perovskite O3PrSc was studied in r²SCAN, where its volume equals 13.2 Å3/atom. As measured, it has a volume of 13.01 Å³/atom (298 K, diffraction).

Within BLYP, orthorhombic PdS2 (remark: it relaxed far from the starting structure) is found to have a unit-cell parameter a of 5.600 Å, a b lattice parameter of 5.692 Å and a unit cell dimension c of 15.832 Å. Measurements on it find a = 5.46, b = 5.541, c = 7.531 Å (powder, on the paper's own axes).

Within LDA, tetragonal Cs5P5Se12 (#81) is found to have a ΔH_f of -0.62 eV/atom.

Within AM05, chlorargyrite (AgCl) is found to have a single-crystal elastic constant C33 of 64.7 GPa, a single-crystal elastic constant C44 of 5.5 GPa and a single-crystal elastic constant C66 of 5.5 GPa. Measurements on it find a C44 of 6.25 GPa (single crystal, 293 K, ultrasonic).

siderite (CFeO3) was studied in PBE0, where its static dielectric constant κ equals 7.8. Measurements on it find a static permittivity of 6.78 (siderite, natural mineral).

wurtzite MgTe (#186) was studied in HSE06+D3, where its calculated min. direct gap equals 3.56 eV. In experiments on it, the band gap is 3.49 eV (β, wurtzite, direct).

Within MS2, NaCl-type CeN is found to have a net magnetization of 0.33 μB/atom.

Within PBE+D3, KF (Fm-3m) is found to have a rigidity modulus μ of the isotropic aggregate of 17.9 GPa, an isotropic Young's modulus of 45.2 GPa, a Poisson coefficient ν in the isotropic approximation of 0.267, a single-crystal elastic constant C11 of 70.5 GPa, a single-crystal elastic constant C12 of 13.4 GPa and a single-crystal elastic constant C13 of 13.4 GPa. When it is measured, the shear modulus is 16.4 GPa, the Young's modulus is 42.58 GPa (NaCl structure, polycrystal, 298 K, Voigt-Reuss-Hill average of single-crystal constants, from single-crystal elastic constants), the Poisson's ratio is 0.274 (298 K), the C11 is 65.6 GPa (single crystal, 300 K) and the C12 is 14.6 GPa (single crystal, 300 K).

orthorhombic C2LuNi (#38) was studied in BLYP, where its ΔH_f equals -0.29 eV/atom.

Within GGA-PBE, cubic CdCu3O12Ti4 (#204) is found to have a volume of 10.3 Å3/atom. When it is measured, the volume is 10.09 Å³/atom (diffraction).

Within r²SCANh, SbTeI (C2/m) (on the r2SCAN+rVV10 structure) is found to have a calculated min. direct gap of 1.71 eV.

Within optB86b-vdW, orthorhombic C2NiY (#38) is found to have a unit-cell parameter a of 3.572 Å, a b lattice parameter of 4.500 Å and a unit cell dimension c of 5.991 Å. Experimentally, C2NiY (Amm2) has a = 3.572, b = 4.507, c = 6.032 Å (single crystal, 320 K, single-crystal X-ray diffraction, on the paper's own axes).

Within rev-vdW-DF2, monoclinic K2O3Si (#14) is found to have a ΔH_f of -2.45 eV/atom. As measured, K2O3Si (orthorhombic) has a formation enthalpy of -1542 kJ/mol.

Within GGA-PBEsol, FeSi-type CoSi is found to have a volume of 10.5 Å3/atom.

Within r²SCAN, hexagonal Ga3Ge2O10Pr3S3 (#190) is found to have a volume of 15.6 Å3/atom.

Within r²SCAN-L, trigonal Cs2F6Hf (#164) is found to have a volume of 19.6 Å3/atom. Measurements on it find a volume of 19.65 Å³/atom (diffraction).

monoclinic O11Pr2Te4 (#15) was studied in HSE06+D3 (remark: 4f levels left out), where its calculated min. direct gap equals 4.80 eV.

Within vdW-DF3-opt2, orthorhombic LuNi (#62) is found to have a unit-cell parameter a of 6.819 Å, a b lattice parameter of 4.052 Å and a unit cell dimension c of 5.281 Å.

YAG (Al5O12Y3) (structure relaxed with r2SCAN+rVV10) was studied in r²SCAN (remark: of the electrons alone, at long wavelengths), where its n equals 1.84 and its birefringence equals 0.000. Experiment gives it a refractive index of 1.83 (garnet, at 1060 nm).

Within GGA-PBE, hexagonal Ge3La5 (#193) is found to have a volume of 30.6 Å3/atom.

Within HSE06, Cs2Cd3Te4 (Ibam) is found to have a calculated VBM–CBM gap of 2.42 eV. When Cs2Cd3Te4 (Ibam) is measured, the band gap is 2.45 eV (single crystal, direct, undoped).

B31 NiSi was studied in GGA-PBEsol, where its volume equals 11.8 Å3/atom. Experimentally, it has a volume of 12.10 Å³/atom (diffraction).

rhombohedral O12P3RbTi2 (#167) was studied in PBE+D3, where its calculated min. direct gap equals 2.82 eV.

tetragonal scheelite BiO4V was studied in r²SCAN, where its ΔH_f equals -2.12 eV/atom.